Calculated properties

Q: What does HSE06 hybrid DFT give for MgAl2GeN4 (space group Pmn21)?
A: The calculated least direct gap is 4.88 eV and the calculated band gap with spin-orbit coupling is 4.88 eV.

Task: estimate the r2SCAN meta-GGA result for CaMnTe2 (space group R-3m).
Answer: shear modulus 26 GPa and Young's modulus 67 GPa

Q: What does r2SCAN meta-GGA give for Y2CdPb3 (space group Cmmm)?
A: The density is 9.30 g/cm³, the energy above competing phases is 4 meV/atom, the cohesive energy is 3.46 eV/atom and the states at Fermi level is 0.47 per eV per atom.

When AgGaTe2 (I-42d) is measured, the bulk modulus is 41.21 GPa (powder).
Task: estimate the r2SCAN+rVV10 result for chalcopyrite silver gallium telluride.
Answer: bulk modulus 49 GPa

Task: estimate the r2SCAN meta-GGA result for the (100) surface of BaCu2S2 (space group I41/amd).
Answer: surface energy 0.37 J/m2

Q: What does harmonic phonons in HSE06 (with PBEsol+U's Born charges) give for MgFeSiO4 (space group Pnma)?
A: The root-mean-square displacement of Mg along one axis at 298 K by HSE06 is 0.077 Å and the mean frequency of Mg's vibrations by HSE06 is 323 cm⁻¹.

Q: What does r2SCAN, at 300 K with vibrations give for Ba2NiReO6 (space group Fm-3m)?
A: The volume at 300 K with vibrations by r2SCAN is 13.21 Å³ per atom.

Task: estimate the the Boltzmann equation for a metal (on r2SCAN's electron-phonon coupling, with PBEsol's spin-orbit correction) result for Sn4SbSe7 (space group P-3m1) (spin-orbit: if heavy).
Answer: phonon-limited resistivity at 300 K in r2SCAN, with any correction for spin-orbit coupling 369.13 μΩ cm, phonon-limited resistivity at 300 K along the best direction 292.12 μΩ cm, ratio of the highest to the lowest resistivity by direction 2.67, mean free path of electrons at 300 K in r2SCAN, with any correction for spin-orbit coupling 1.6 nm, Drude lifetime of the electrons at 300 K in r2SCAN, with any correction for spin-orbit coupling 3.3 fs and resistivity at 300 K of a square wire 8 nm wide in r2SCAN, with any correction for spin-orbit coupling 328.2 μΩ cm